When Pb2SnTiO6 (Fm-3m) (-2.25% biaxial strain in the (001) plane) is calculated with PBEsol+U, the harmonic average of the effective mass of holes over crystal directions is 0.466 m_e, the energy difference ΔE with respect to the unstrained lattice is 14.11 meV/atom and the half-trace of the in-plane stress tensor (compression negative) is -8.230 GPa. We ran MACE-MPA-0 (machine-learned potential) on Ti2HfCN2 (I4/mmm) (ε_[001] = -1.5%, uniaxial) and found that its cell volume per atom is 10 A^3/atom. We ran PBE+D3(BJ) on ReWS3Se (P3m1) and found that its formation energy is -0.6 eV per atom. We ran LAK on TiCrRu2N4 (P3m1) (2.5 GPa) and found that its D(E) averaged from about 0.2 eV below to about 0.2 eV above EF is 0.546 states/eV per atom. We ran PBE on MgHf2O5 (Cmcm) (+2.25% uniaxial strain along [001]) and found that its effective mass of electrons is 0.47 m_e. When NiFe (P4/mmm) is calculated with r²SCAN, the magnetic moment is 1.7 μB/atom. In the lab, Fe0.5Ni0.5 (alloy, Fm-3m) shows a saturation moment per atom of 1.65 μB (magnetisation). We ran PBEsol on MgCdHgTe3 (P3m1) and found that its cell volume per atom is 34 A^3/atom. When Al3Cu5 (P2/m) is calculated with PBE, the volumetric mass density is 6.420 g/cm³, the nearest-neighbor distance averaged over all atoms is 2.567 Å, the cell parameter a is 3.859 Å, the unit-cell parameter b is 3.452 Å, the c-axis length is 7.742 Å and the conventional-cell β is 90.29 degrees. We ran PBE0 on In2Al3As4Sb (R3m) and found that its computed E_gap is 1.8 eV. When potassium lutetium sulfide (R-3m) is calculated with PBE+D3, the cell volume per atom is 24 A^3/atom. As measured, it has a volume of 24.61 Å³/atom (301 K, diffraction). When Nb3WO8 (Cmmm) is calculated with PBEsol, the computed E_gap is 0.0 eV. We ran PBE on L11 CoPt (R-3m) and found that its magnetic moment is 1.1 μB/atom. As measured, CoPt (tetragonal, P4/mmm) has a saturation moment per atom of 1.18 μB (low temperature). When Pb4SSeTe2 (C2/m) (ε_[100] = -0.75%, uniaxial) is calculated with rev-vdW-DF2 (remark: doubtful), the effective mass of electrons is 0.13 m_e. We ran non-SCC DFTB (tight binding) on w-boron nitride (P6_3mc) (-0.75% isotropic strain within the (0001) plane) and found that its cell volume per atom is 6 A^3/atom. Experiment gives unstrained BN (F-43m) a volume of 5.91 Å³/atom (diffraction). When LiBiTi2O6 (R3) (+1.5% biaxial strain in the (0001) plane) is calculated with PBEsol (remark: doubtful), the effective mass of electrons is 0.89 m_e. When Ga2GeSiO7 (Cm) is calculated with PBE, the cell volume per atom is 11 A^3/atom. When Cs2SiF6 (Fm-3m) (+2% uniaxial strain along [111]) is calculated with r2SCAN+D3(BJ) (remark: without LO-TO splitting), the highest phonon wavenumber at q = 0 (without LO–TO splitting) is 721 cm-1. When unstrained Cs2SiF6 (Fm-3m) is measured, the highest zone-centre phonon is 723 cm⁻¹ (powder, infrared absorption in Nujol mull). We ran r²SCAN on ZrVN2 (P-6m2) (7.5 GPa) and found that its D(E) averaged from about 0.2 eV below to about 0.2 eV above EF is 0.468 states/eV per atom and its Fermi-surface average of vF is 3.114 10⁵ m/s. We ran revPBE on Mg5Co9P7 (P-6) and found that its D(E) averaged from about 0.4 eV below to about 0.4 eV above EF is 0.637 states/eV per atom. We ran GFN1-xTB (tight binding) on WSeS (P-6m2) (-0.75% uniaxial strain along [11-20]) and found that its cell volume per atom is 18 A^3/atom. We ran GFN1-xTB (tight binding) on AlB5N6 (Amm2) (at 2 GPa) and found that its computed minimum direct energy gap is 1.646 eV. When ordered Hf0.5Ti0.5N (P4/mmm) (+3% isotropic strain within the (001) plane) is calculated with vdW-DF-cx (remark: without LO-TO splitting), the highest phonon wavenumber at q = 0 (without LO–TO splitting) is 571 cm-1. We ran PBE+D3(BJ) on VSn3S8 (P2/m) (ε_[010] = -2.4%, uniaxial) and found that its maximum first-shell S–neighbour separation r_max is 2.607 Å and its mean ε_trans is 0.711 %. When ordered Ta0.5Nb0.5N (P-6) is calculated with PET-OMAD-S (machine-learned potential) (remark: without LO-TO splitting), the highest phonon wavenumber at q = 0 (without LO–TO splitting) is 710 cm-1. When N2OI (R-3m) is calculated with LDA, the cell volume per atom is 15 A^3/atom. When Na4Au2CTe (Amm2) is calculated with PW91, the formation energy is -0.1 eV per atom. We ran LDA on magnesium antimonide (P-3m1) (remark: doubtful: the gap is so narrow that the bands may be crossed or inverted) and found that its computed minimum direct energy gap is 1.104 eV. We ran PBE on Pd3ZnO4 (Pm-3n) (remark: without LO-TO splitting) and found that its highest phonon wavenumber at q = 0 (without LO–TO splitting) is 583 cm-1. We ran LDA+SOC on Ga4Sb3P (P-43m) (remark: doubtful) and found that its D(E) averaged from about 0.2 eV below to about 0.2 eV above EF is 0.045 states/eV per atom. We ran PET-OMat-S (machine-learned potential) on SmLa (R-3m) (+0.75% uniaxial strain along [1-100]) and found that its cell volume per atom is 36 A^3/atom. We ran PBEsol on Co9Cu5 (P3m1) (-1.6% biaxial strain in the (0001) plane) and found that its D(E) averaged from about 0.4 eV below to about 0.4 eV above EF is 0.879 states/eV per atom, its spin polarisation near the Fermi level is -52.09 %, its maximum local spin moment is 1.630 Bohr magnetons, its energy difference ΔE with respect to the unstrained lattice is 8.593 meV/atom and its half-trace of the in-plane stress tensor (compression negative) is -8.185 GPa. When HfZrTiN3 (P3m1) (+0.5% uniaxial strain along [0001]) is calculated with SevenNet-l3i5 (machine-learned potential), the energy difference ΔE with respect to the unstrained lattice is 0.242 meV/atom and the uniaxial stress (tension positive) is 1.393 GPa.